Pb3SnS3Se (R3m, rhombohedral) by HISS -> mean atomic volume 26.5 Å³/atom
WC-type MoC, (0001)-plane biaxial strain: -1% by AM05 -> mean atomic volume 10.0 Å³/atom
Pt3Cu (I4/mmm, tetragonal) by rSCAN -> mean atomic volume 14.5 Å³/atom
SrRuIrGa2 (I-4m2, tetragonal) by SOGGA -> mean atomic volume 18.5 Å³/atom
BaSrCuSb2 (Cmc2_1, orthorhombic) by PBEsol -> mean atomic volume 31.7 Å³/atom
TaRh2Al (Fm-3m, cubic) by HSE06 -> mean atomic volume 14.8 Å³/atom
TiP2O6F2 (P-3m1, trigonal) by r²SCAN+D3(BJ) -> mean atomic volume 12.6 Å³/atom
Li2CuAs (F-43m) by r²SCAN+D4 -> mean atomic volume 12.9 Å³/atom
Mg2SeTe (R-3m, rhombohedral) by r2SCAN -> mean atomic volume 23.3 Å³/atom
Rb4H4TeS3 (Cm, monoclinic) by r2SCAN -> mean atomic volume 26.2 Å³/atom
B5PAsSb3 (R3m), -1.5% biaxial strain in the (10-10) plane by HSE06 -> mean atomic volume 15.3 Å³/atom
Al2In2PAsSb2 (Fmm2, orthorhombic), [100] axis strained uniaxially by +1% by r2SCAN -> mean atomic volume 28.1 Å³/atom
HfNiSi4 (R-3m, rhombohedral) by MS0 -> mean atomic volume 15.3 Å³/atom
Sr2MnMgO2Se2 (Cm, monoclinic) by PBEsol -> mean atomic volume 20.8 Å³/atom
KAg2PS4 (I-42m, tetragonal) by PBEsol -> mean atomic volume 21.9 Å³/atom [measured: volume = 22.56 Å³/atom (diffraction)]
NaAuPbTe2 (P2/c, monoclinic) by PBEsol -> mean atomic volume 31.2 Å³/atom
MgSnSe2 (P3m1, trigonal) by BEEF-vdW -> mean atomic volume 29.4 Å³/atom
Ge3Si3C2 (Cm, monoclinic) by r2SCAN -> mean atomic volume 15.5 Å³/atom
GaMoO4F (P4/nmm, tetragonal), under an applied pressure of 4 GPa by HSE06 -> mean atomic volume 12.7 Å³/atom
BaLaTi2O6 (P4/mmm, tetragonal) by PBEsol -> mean atomic volume 12.2 Å³/atom
TiZr2Si2 (P4/mbm, tetragonal) by r2SCAN -> mean atomic volume 17.7 Å³/atom
HfTiZn2 (P4mm, tetragonal) by r²SCAN+SOC -> mean atomic volume 16.7 Å³/atom
Na4SeS (P4/mmm, tetragonal) by WC -> mean atomic volume 24.9 Å³/atom
BaSrF2 (R-3m, rhombohedral), (0001)-plane biaxial strain: -1.5% by optB86b-vdW -> mean atomic volume 27.5 Å³/atom